Young's modulus: theory against experiment

zinc-blende AlSb. Calculations give 83.6 GPa with PBE0, 73.01 GPa with PET-OMAD-S (machine-learned potential), 82.29 GPa with HSE06 hybrid DFT, 73.35 GPa with DFT (PBEsol), 71.11 GPa with PET-OMat-S (machine-learned potential), 77.52 GPa with DFT-LDA, 72.67 GPa with DFT (PBE) and 81.59 GPa with r2SCAN meta-GGA. In the lab it is 79.4 GPa (zincblende, isotropic polycrystal average).

trigonal Te (P3121). Calculations give 62.09 GPa with DFT-LDA, 58.81 GPa with PBE+D3(BJ), 45.85 GPa with MS2, 27.64 GPa with r2SCAN meta-GGA, 39 GPa with r2SCAN+rVV10, 58.08 GPa with DFT (PBEsol), 35.83 GPa with DFT (PBE) and 60.65 GPa with PBE+D4. Measurements give 41.369 GPa, 41 GPa, 40 GPa (hexagonal) and 43 GPa (trigonal).

B2 RuAl. Calculations give 295 GPa with DFT (PBEsol), 299 GPa with r2SCAN meta-GGA, 297 GPa with HSE06 hybrid DFT, 155.8 GPa with SevenNet-0 (machine-learned potential), 305.2 GPa with DFT-LDA, 273.6 GPa with DFT (PBE), 300.3 GPa with r2SCAN+SOC and 265.6 GPa with RPBE. In the lab it is 271 GPa (polycrystal, experimental column of Table 8) and 267 GPa (B2).

RbF (Fm-3m). Calculations give 35.08 GPa with PBE+D4, 34.55 GPa with MACE-MPA-0+D3(BJ) (machine-learned potential), 38.16 GPa with SCAN and 43.47 GPa with DFT-LDA. In the lab it is 33.35 GPa (NaCl structure, polycrystal, 298 K, Voigt-Reuss-Hill average of single-crystal constants, from single-crystal elastic constants).

TiCr2AlC2 (P63/mmc). Calculations give 338.2 GPa with MACE-MPA-0 (machine-learned potential), 320 GPa with r2SCAN meta-GGA, 285.1 GPa with PET-OMat-S (machine-learned potential) and 336.2 GPa with DFT (PBEsol). In the lab it is 315 GPa (ceramic).

Hf2SnC MAX phase. Calculations give 231 GPa with DFT (PBEsol), 232 GPa with r2SCAN meta-GGA, 223 GPa with PBE0, 231 GPa with vdW-DF-cx, 229 GPa with r2SCAN0, 212 GPa with DFT (PBE), 229 GPa with HSE06 hybrid DFT and 241 GPa with DFT-LDA. In the lab it is 237 GPa (211 MAX phase).

cubic ThO2. Calculations give 254 GPa with HSE06 hybrid DFT, 262 GPa with DFT-LDA, 208 GPa with vdW-DF2, 247 GPa with DFT (PBEsol), 244 GPa with r2SCAN meta-GGA, 225 GPa with rVV10, 237 GPa with rev-vdW-DF2 and 227 GPa with DFT (PBE). Measurements give 248 GPa and 241 GPa (fluorite, listed only as modulus).

zircon (ZrSiO4). Calculations give 260 GPa with revTPSS, 236.3 GPa with SevenNet-0 (machine-learned potential), 264.3 GPa with DFT (PBEsol), 278 GPa with DFT-LDA, 257.9 GPa with PET-OMAD-S (machine-learned potential), 251 GPa with DFT (PBE), 278 GPa with HSE06 hybrid DFT and 279 GPa with PBE0. Measurements give 207 GPa (zircon, ceramic, 5-15% porosity) and 210 GPa (zircon, ceramic, sintered, 5-15% porosity).